DFT results

Pt2CuZn (Cmmm) by hybrid DFT (HSE06) => volume per atom 13.9 A^3/atom
Mg2AsSbO6 (R-3) by SevenNet-l3i5 (machine-learned potential) => volume per atom 12.2 A^3/atom
ScN (R3m) by DFT (r2SCAN) => volume per atom 14.4 A^3/atom [measured: ScN (Fm-3m): volume 10.94 Å³/atom (diffraction)]
ScHf2N2 (Immm) by MACE-MPA-0 (machine-learned potential) => volume per atom 13.9 A^3/atom
CsCl-type CoGa, (111) in-plane biaxial strain of +3% by hybrid DFT (HSE06) => volume per atom 11.9 A^3/atom [measured: unstrained CoGa (Pm-3m): volume 11.92 Å³/atom (diffraction)]
Hf6PtAl2 (P-62m), at 6 GPa by DFT-PBEsol => volume per atom 18.9 A^3/atom
RbTl2NbSe4 (I-42m), 3 GPa by hybrid DFT (HSE06) => volume per atom 29.6 A^3/atom
Pd2InF8 (C2/m) by DFT (r2SCAN) => volume per atom 13.7 A^3/atom
6H-SiC (P63mc) by PET-MAD-S 1.6 (machine-learned potential) => volume per atom 10.4 A^3/atom [measured: volume 10.36 Å³/atom (6-layer polytype, diffraction)]
YGaN2 (P-4m2), +0.5% uniaxial strain along [100] by DFT-PBEsol => volume per atom 14.5 A^3/atom
D1a WNi4 by PET-OMat-S (machine-learned potential) => volume per atom 11.7 A^3/atom [measured: volume 11.67 Å³/atom (diffraction)]
caesium hexabromoniobate(V) (R-3m) by PET-MAD-S 1.6 (machine-learned potential) => volume per atom 37.8 A^3/atom
Ti7VC4 (R3m) by optB88-vdW => volume per atom 13.0 A^3/atom
Ta2NbW3C3 (P3m1) by r2SCAN+D3(BJ)-ATM => volume per atom 13.0 A^3/atom
rock-salt YSe (Fm-3m) by DFT (r2SCAN) => volume per atom 23.9 A^3/atom [measured: volume 23.19 Å³/atom (diffraction)]
In2AlN3 (Pm) by DFT-PBEsol => volume per atom 13.6 A^3/atom